Calculated properties

According to DFT (LDA), GaAlNAs in P3m1 has an average DOS within approximately ±0.2 eV of the Fermi level of 0.143 states/eV per atom. According to DFT (LDA), ZrCoNiZn in F-43m, no. 216 (-0.5% axial strain in the [111] direction) has an average DOS within approximately ±0.2 eV of the Fermi level of 0.807 states/eV per atom, an average Fermi velocity of 3.220 10⁵ m/s, a strain energy of 0.191 meV/atom and a uniaxial stress (+ tensile, − compressive) of -1.016 GPa. At the TM level, CaCu2SiAs in I4mm, no. 107 (at the lattice parameters of CaPd2SiAs) shows an average DOS within approximately ±0.2 eV of the Fermi level of 0.228 states/eV per atom. At the LAK level, MnNiCu2 in I-4m2, no. 119 shows an average DOS within approximately ±0.2 eV of the Fermi level of 0.366 states/eV per atom, an average Fermi velocity of 6.364 10⁵ m/s, a spin polarisation near the Fermi level of -23.28 % and a maximum atom-resolved spin moment of 3.806 μ_B. According to DFT-HSE06, YAuAgMg in F-43m, no. 216 has an average DOS within approximately ±0.2 eV of the Fermi level of 0.548 states/eV per atom and an average Fermi velocity of 6.909 10⁵ m/s. At the PBEsol+SOC level, Ru2Ga3 in I4/mmm, no. 139 (at the lattice parameters of Ru2Al3) shows an average DOS within approximately ±0.2 eV of the Fermi level of 0.463 states/eV per atom. According to DFT-HSE06, Sn2VS3Se3 in P3m1, no. 156 (under an applied pressure of 1 GPa) has an average DOS within approximately ±0.2 eV of the Fermi level of 0.185 states/eV per atom, a spin polarisation near the Fermi level of 89.85 % and a maximum atom-resolved spin moment of 1.698 μ_B. According to HISS, CuPt in P4/mmm has an average DOS within approximately ±0.2 eV of the Fermi level of 0.367 states/eV per atom and an average Fermi velocity of 8.685 10⁵ m/s. According to HSE12+SOC, Ti2S in P-3m1, no. 164 (at the lattice parameters of Zr2S) has an average DOS within approximately ±0.2 eV of the Fermi level of 0.316 states/eV per atom. At the DFT-PBEsol level, AuZn5 in P-62m (at 5 GPa) shows an average DOS within approximately ±0.2 eV of the Fermi level of 0.162 states/eV per atom. According to DFT-HSE06, Pt2Al3 in I4/mmm, no. 139 (at the lattice parameters of Co2Al3) has an average DOS within approximately ±0.2 eV of the Fermi level of 0.168 states/eV per atom. At the LAK level, TaMn in Pm-3m shows an average DOS within approximately ±0.2 eV of the Fermi level of 0.190 states/eV per atom and an average Fermi velocity of 6.694 10⁵ m/s. According to BLYP, ScLaPt2Al2 in P-3m1 has an average DOS within approximately ±0.2 eV of the Fermi level of 0.806 states/eV per atom. At the PBEsol+SOC level, FeNi3 in I4/mmm, no. 139 shows an average DOS within approximately ±0.2 eV of the Fermi level of 1.016 states/eV per atom, a maximum atom-resolved spin moment of 2.779 μ_B and a largest absolute orbital contribution to an atom's magnetic moment of 0.058 μ_B. In the lab, FeNi3 (Pm-3m) shows an ordered moment of 2.75 μB (for Fe, neutron diffraction). At the WC level, SrLaAgCu in F-43m shows an average DOS within approximately ±0.2 eV of the Fermi level of 0.799 states/eV per atom and an average Fermi velocity of 3.995 10⁵ m/s. At the DFT-PBEsol level, BaIr2Si2 in I4/mmm, no. 139 (at the lattice parameters of BaCo2Si2) shows an average DOS within approximately ±0.2 eV of the Fermi level of 0.330 states/eV per atom, an orientationally averaged unscreened plasma frequency of 3.767 eV, a Drude plasma frequency for light polarized in the basal plane of 3.376 eV, an intraband plasma energy for polarisation parallel to the c axis of 4.448 eV, a bulk resistivity × MFP, directional mean of 20.91 10⁻¹⁶ Ω m² and a ρλ figure of merit for basal-plane transport of 24.39 10⁻¹⁶ Ω m². At the BEEF-vdW level, Zn3Ag3Al2 in P-62m, no. 189 shows an average DOS within approximately ±0.2 eV of the Fermi level of 0.330 states/eV per atom. According to DFT-PBEsol, La2Ge2Te in R-3m, no. 166 has an average DOS within approximately ±0.2 eV of the Fermi level of 0.400 states/eV per atom, an orientationally averaged unscreened plasma frequency of 3.449 eV, a Drude plasma frequency for light polarized in the basal plane of 4.039 eV, an intraband plasma energy for polarisation parallel to the c axis of 1.748 eV, a bulk resistivity × MFP, directional mean of 24.58 10⁻¹⁶ Ω m² and a ρλ figure of merit for basal-plane transport of 18.44 10⁻¹⁶ Ω m². According to HISS, ordered Hf0.5Zr1.5Cu in P4mm, no. 99 (at the lattice parameters of HfZr3Au2) has an average DOS within approximately ±0.2 eV of the Fermi level of 0.398 states/eV per atom. According to MS-B86bl, ordered Hf0.5Zr1.5Pd in P4mm, no. 99 has an average DOS within approximately ±0.2 eV of the Fermi level of 0.679 states/eV per atom. At the r2SCAN-L level, NbNiCuAl in F-43m shows an average DOS within approximately ±0.2 eV of the Fermi level of 0.570 states/eV per atom and an average Fermi velocity of 3.714 10⁵ m/s. At the LDA (VWN) level, Rh3Al in Pm-3m, no. 221 shows an average DOS within approximately ±0.2 eV of the Fermi level of 0.960 states/eV per atom and an average Fermi velocity of 3.268 10⁵ m/s. According to r2SCAN+rVV10, Ti2Te3 in R-3m, no. 166 has an average DOS within approximately ±0.2 eV of the Fermi level of 0.773 states/eV per atom, a spin polarisation near the Fermi level of 92.69 % and a maximum atom-resolved spin moment of 0.975 μ_B. According to BEEF-vdW, Sn2TiTe6 in P-3m1, no. 164 has an average DOS within approximately ±0.2 eV of the Fermi level of 0.542 states/eV per atom. At the optB88-vdW level, SbO2At in Cmcm (-2% biaxial strain in the (001) plane) (remark: doubtful: it relaxed to a cell whose proportions differ from the given one's by over 8%) shows an average DOS within approximately ±0.2 eV of the Fermi level of 0.553 states/eV per atom, a strain energy of 6.739 meV/atom and an average in-plane stress (tensile positive) of -2.203 GPa. At the DFT-PBEsol level, Mg3Sc2Os in P4/mmm, no. 123 shows an average DOS within approximately ±0.2 eV of the Fermi level of 0.419 states/eV per atom, a G_VRH of 35.91 GPa, a Young's modulus (Voigt–Reuss–Hill average) of 89.64 GPa, a C11 of 147.0 GPa, a C12 of 30.09 GPa and a C13 of 43.80 GPa. At the DFT-PBEsol level, RhIrAl2 in Fm-3m shows an average DOS within approximately ±0.2 eV of the Fermi level of 0.332 states/eV per atom, an average Fermi velocity of 4.451 10⁵ m/s, a G_VRH of 98.90 GPa, a Young's modulus (Voigt–Reuss–Hill average) of 259.4 GPa, a C11 of 318.4 GPa and a C12 of 185.1 GPa. According to DFT-HSE06, Co3Ni in Pm-3m, no. 221 (under an applied pressure of 1.5 GPa) has an average DOS within approximately ±0.2 eV of the Fermi level of 0.408 states/eV per atom, a spin polarisation near the Fermi level of -37.16 % and a maximum atom-resolved spin moment of 2.069 μ_B. According to DFT-r2SCAN, AuCu4In in P3m1, no. 156 (remark: doubtful) has an average DOS within approximately ±0.2 eV of the Fermi level of 0.267 states/eV per atom. According to r2SCAN-L, Ni3ZnC in Pm-3m, no. 221 ((001)-plane biaxial strain: -0.8%) has an average DOS within approximately ±0.2 eV of the Fermi level of 0.946 states/eV per atom, a strain energy of 1.817 meV/atom and an average in-plane stress (tensile positive) of -3.175 GPa. At the PBEsol+SOC level, MgYPtGe2 in I-4m2 shows an average DOS within approximately ±0.2 eV of the Fermi level of 0.198 states/eV per atom. According to r2SCAN+SOC, In2Ga2N3Sb in R3m (at 16 GPa) (remark: doubtful) has an average DOS within approximately ±0.2 eV of the Fermi level of 0.156 states/eV per atom.